Calculated properties

| crystal | space group | case | method | remark | result | lab value |
|---|---|---|---|---|---|---|
| Ba2RuNbO6 (barium ruthenium niobium oxide) | P4/mmm, No. 123 | - | HSE03 | - | net magnetic moment 0.11 μB per atom | - |
| Sc2Ge2Te5 | P-3m1, No. 164 | under biaxial strain of -2% in the (0001) plane | rVV10 | - | strain normal to the (0001) plane 1.488 % | - |
| IrSi (iridium silicide) | F-43m, No. 216 | at 12 GPa | RPBE | without LO-TO splitting | highest zone-center phonon frequency 448 cm⁻¹ | - |
| C54 TiGe2 | Fddd, No. 70 | [001]–[010] shear strain: +1.5% | PBEsol | - | density of states within about 0.2 eV of the Fermi level 0.357 states/eV per atom; energy relative to the unstrained cell 0.686 meV/atom; shear stress 0.948 GPa | - |
| ScGaS3 | P3m1 | at 1 GPa | PBE+D3(BJ) | - | volume 20.5 Å³ per atom | - |
| GaAl3N4 (gallium aluminum nitride) | P-43m, No. 215 | under biaxial strain of -1% in the (001) plane | WC | - | volume 10.6 Å³ per atom | - |
| rock-salt VN | Fm-3m, No. 225 | - | revPBE | doubtful: the cell's symmetry or starting geometry may have kept it from a lower structure | density of states within about 0.2 eV of the Fermi level 0.880 states/eV per atom; mean Fermi velocity 4.274 10⁵ m/s; shear modulus (Hill average) 156.6 GPa; Young's modulus (Hill average) 400.7 GPa; elastic constant C11 587.8 GPa; elastic constant C12 160.6 GPa | shear modulus 142 GPa (NaCl type), Young's modulus 357 GPa (NaCl type); VN (Fm-3m): C11 533 GPa (film, line-focus acoustic microscopy); VN (cubic, Fm-3m): C12 121 GPa (epitaxial single-crystal film on MgO(001), 1.2 um thick, SAW velocity directional variation) |
| defect chalcopyrite HgGa2Se4 | - | - | PBE | - | calculated band gap 1.00 eV | band gap 1.95 eV (300 K, unpolarized, optical absorption) |
| In3GaSe3S | P3m1 | -0.5% biaxial strain in the (0001) plane | PBE+D3(BJ) | - | lattice constant a 3.908 Å; lattice constant c 16.35 Å; density 5.246 g/cm³; mean distance to the nearest neighbour 2.582 Å; shortest distance from In to its first shell of neighbours 2.541 Å; longest distance from In to its first shell of neighbours 2.785 Å | - |
| MnPtNi2 intermetallic | Pmm2, No. 25 | under biaxial strain of -2.4% in the (010) plane | PBEsol | - | net magnetic moment 1.18 μB per atom | - |
| Sr2TiSnO6 (strontium titanium tin oxide) | C2/m, No. 12 | - | LDA | - | calculated smallest direct gap 2.978 eV | - |
| BaSrTiSnO6 | P4_2/mmc, No. 131 | - | PBEsol | doubtful: the cells may differ in a second way, such as a distortion that only some of them made, so their differences needn't come from the stated change | calculated band gap 2.77 eV | - |
| MnBi2S4 | - | sheet, -0.5% biaxial strain in its plane | MACE-MPA-0 (machine-learned potential) | - | energy relative to the unstrained cell 0.346 meV/atom; mean in-plane stress, positive in tension -0.586 N/m | - |
| Cu4SbAs | P4mm, No. 99 | -1% [100] uniaxial strain | AM05 | - | density of states within about 0.2 eV of the Fermi level 0.308 states/eV per atom | - |
| Mg3Fe9O16 | C222 | - | r²SCAN | - | largest spin moment on one atom 4.110 μB | - |
| Pb2ScVO6 (lead scandium vanadium oxide) | Amm2, No. 38 | - | SevenNet-l3i5+D3(BJ) (machine-learned potential) | without LO-TO splitting | highest zone-center phonon frequency 778 cm⁻¹ | - |